GAM predicts that Ba$_3$Sr$_3$Pb$_2$SiGe$_3$ (space group #5) has a volume of 36 Å³ per atom. SevenNet-0+D3(BJ) (machine-learned potential) predicts that Zn$_2$CdTe$_3$ (space group #36) has an energy of formation of -0.4 eV per atom. v2-sregTM predicts that CoTi$_2$Cu$_2$ (space group #164) has a density of states within about 0.2 eV of the Fermi level of 1.043 states/eV per atom, a spin polarisation near the Fermi level of -14.22 % and a largest spin moment on one atom of 0.874 μB. mTASK predicts that C$_5$H$_{10}$CdN$_4$O$_4$S$_2$ (space group #19) (remark: doubtful) has a mean electron mass of 6.45 electron masses. DFT-PBEsol gives AgGaSe$_2$ (silver gallium diselenide) (space group #40) a volume of 25 Å³ per atom. In experiments on AgGaSe2 (I-42d), the volume is 24.42 Å³/atom (diffraction). DFT-PBEsol predicts that NbWMo (space group P3m1) (at 16 GPa) has a volume of 15 Å³ per atom. PBEsol+DMFT predicts that SrCaPd$_2$O$_6$ (space group #38) (-0.8% uniaxial deformation along [010]) has a largest lasting moment of a d shell in the paramagnet of 0.022 μB and a largest instantaneous moment of a d shell of 1.115 μB. HSE06+D3(BJ) gives HfZrRu$_2$N$_4$ (space group #156) a density of states within about 0.2 eV of the Fermi level of 0.161 states/eV per atom. hybrid DFT (HSE06) gives Cd4ZnSe5 (space group I-4) (-3.6% biaxial strain in the (001) plane) a volume of 27 Å³ per atom. PET-OMAD-S (machine-learned potential) gives Pd$_4$CuGa (space group #12) (remark: without LO-TO splitting) a top optical phonon of 236 cm⁻¹. DFT-PBEsol predicts that RbICl2 (space group P63/mmc) has an energy of formation of -1.2 eV per atom. As measured, RbICl2 (Pnma) has a formation enthalpy of -491.3 kJ/mol (powder, reaction calorimetry with aqueous silver nitrate). LAK gives A-type lanthanum(III) oxide (+2% uniaxial deformation along [11$\bar{2}$0]) a mean electron mass of 1.29 electron masses. LDA+U predicts that RbLi2CrO4 (space group I-42m) (spins alternating (001) planes) has a largest spin moment on one atom of 1.015 μB. rVV10 gives C$_{18}$H$_{12}$N$_4$ (space group #2) (2 GPa) a computed smallest direct gap of 1.239 eV. HLE17 predicts that PbMn$_2$SeTe$_2$ (space group #156) (remark: not the ground state) has a largest spin moment on one atom of 4.553 μB. r2SCAN+D3(BJ) gives C$_{20}$H$_{10}$N$_2$ (space group #2) (1.5 GPa) a lowest optical phonon at the zone centre (negative if imaginary) of 49.72 cm⁻¹. DFT (r2SCAN) gives MnPtTe (space group #160) (-0.5% uniaxial deformation along [1$\bar{1}$00]) a density of states within about 0.4 eV of the Fermi level of 0.176 states/eV per atom and a largest spin moment on one atom of 4.292 μB. PET-OMAD-S (machine-learned potential) predicts that AgGaTe$_2$ (silver gallium telluride) (space group #160) has a volume of 31 Å³ per atom. In experiments on AgGaTe2 (I-42d), the volume is 29.51 Å³/atom (diffraction). DFT (r2SCAN) gives VIr$_4$Co$_3$ (space group #139) (remark: doubtful) a bulk modulus of 211 GPa. MACE-MPA-0 (machine-learned potential) predicts that HfPdPb (space group F-43m) has a volume of 22 Å³ per atom. DFT-PBEsol predicts that InGaPSb (space group #17) has an elastic Debye temperature of 265.3 K. PBE0 predicts that SrZrTeO$_6$ (space group #149) has a computed smallest direct gap of 5.452 eV. PBEsol+DMFT predicts that Lu$_3$Co$_2$Zn (space group #123) has a largest lasting moment of a d shell in the paramagnet of 0.304 μB, a largest instantaneous moment of a d shell of 1.457 μB and a mass enhancement of the quasiparticles of 1.556. PET-MAD-S 1.6+D3(BJ) (machine-learned potential) gives SnPt2Se6 (space group C2/m) (-0.5% uniaxial strain along [010]) a volume of 23 Å³ per atom. DFT (r2SCAN) predicts that InAl$_4$P$_4$As (space group #82) (at the lattice parameters of GaAl$_4$P$_4$As) has a shear modulus (Hill average) of 47.05 GPa, a Young's modulus (Hill average) of 122.1 GPa, an elastic constant C11 of 152.7 GPa, an elastic constant C12 of 68.06 GPa and an elastic constant C13 of 80.04 GPa. PET-OMat-S (machine-learned potential) predicts that Hf$_4$ZrAg$_5$ (space group #123) has a bulk modulus of 105 GPa. DFT-PBEsol predicts that Sr$_2$NbN$_3$ (space group #15) has a hole mass (harmonic mean over directions) of 1.730 m_e. HSE03 gives Ba$_5$SrLa$_2$In$_8$ (space group #139) a volume of 36 Å³ per atom. DD-r2SCANH gives Cd4TaNbO9 (space group P3c1) a computed smallest direct gap of 4.463 eV. HSE06+BSE gives CaZrO$_3$ (calcium zirconium oxide) (space group #140) a refractive index at 589 nm with excitons of 2.175. As measured, CaZrO3 (orthorhombic perovskite, Pnma) has a refractive index of 2.06 (at 589 nm, greatest principal value). SOGGA gives In$_2$Al$_5$As$_4$Sb$_3$ (space group #160) (+0.75% uniaxial deformation along [0001]) a volume of 27 Å³ per atom. TM predicts that Ca$_3$Sc$_3$Ge$_2$TaO$_{14}$ (space group #150) has a computed band gap of 4.2 eV.